- TiO (P-62m): MACE-MPA-0 (machine-learned potential) volume 10 A^3/atom; vs lab value: TiO (Fm-3m): volume 9.89 Å³/atom (diffraction)